Compound	Symmetry	System	Method	Remark	Result	observed
β-HgS	F-43m	+3.6% uniaxial strain along [110]	LDA	-	computed electronic band gap 0.0 eV	HgS (F-43m): optical gap 0.54 eV (film, absorption edge from transmission and reflection)
orthorhombic CdHgMgSe3	C2221	-	PBEsol	-	hole eff. mass (directional harmonic avg.) 0.185 m0; G_VRH 14.77 GPa; Young's modulus (Voigt–Reuss–Hill average) 40.32 GPa; Poisson's ratio (Hill) 0.365; polycrystalline P-wave velocity 3.486 km/s	-
trigonal MoSSe5Sn2	P3m1	-	rev-vdW-DF2	-	atomic volume 24 A^3/atom	-
rhombohedral HoNaO2	R-3m	-	r2SCAN	-	ΔH_f -3.1 eV atom⁻¹	-
tetragonal HfO2	-	-	PBEsol+SOC	-	computed electronic band gap 4.6 eV	HfO2 (P21/c): band gap 5.9 eV
MgLa2ZrO6	R-3	+1% biaxial strain in the (0001) plane	M06-HF	-	threshold energy for strong absorption (10 per micrometer) 13.35 eV; R at 589 nm 6.633 %; index of refraction n for 589 nm light 1.694; k at 589 nm 0.000; index of refraction n for 193 nm light 1.763; k at 193 nm 0.000	-
triclinic C3H7PO2	P-1	-	vdW-DF2	doubtful: it includes the strain energy of another functional's geometry	ΔH_f -0.4 eV atom⁻¹	-
HfO3	Cmcm	-	r²SCAN+D3(BJ)	-	threshold energy for strong absorption (10 per micrometer) 6.356 eV; R at 589 nm 11.36 %; index of refraction n for 589 nm light 2.017; k at 589 nm 0.000; index of refraction n for 193 nm light 2.657; k at 193 nm 0.181	-
monoclinic AuCl3	P21/c	-	r²SCAN+rVV10	-	threshold energy for strong absorption (10 per micrometer) 1.869 eV; R at 589 nm 29.19 %; index of refraction n for 589 nm light 2.924; k at 589 nm 1.059; index of refraction n for 193 nm light 1.780; k at 193 nm 0.509	-
orthorhombic GeNbO4	Cmmm	-2% biaxial strain in the (001) plane	SCAN	-	electronic DOS in a window of about ±0.2 eV centered on the Fermi energy 0.222 states/eV per atom	-
Co6AlGaSi4	P6/mmm	-	HISS	-	computed electronic band gap 0.0 eV	-
orthorhombic Ca2CdO3	Immm	-	revTPSS	-	computed electronic band gap 2.1 eV	-
Ba4Ta2O9	P63/m	at 8 GPa	r2SCAN	-	atomic volume 16 A^3/atom	Ba4Ta2O9 (P63/m) at ambient pressure: volume 17.83 Å³/atom (diffraction)
orthorhombic AgFe2SbTe4	Aem2	-1.2% biaxial strain in the (001) plane	PBEsol	-	largest Fe–ligand distance in the first coordination shell 2.533 Å; strain perpendicular to the (001) plane 1.778 %	-
Ra2Sr2SiGe	P-4m2	-	PBEsol	-	lowest q = 0 optical phonon frequency ν_opt (minus sign if imaginary) 28.90 cm⁻¹	-
MgPb3S4	R-3m	-	r2SCAN	-	ΔH_f -0.9 eV atom⁻¹	-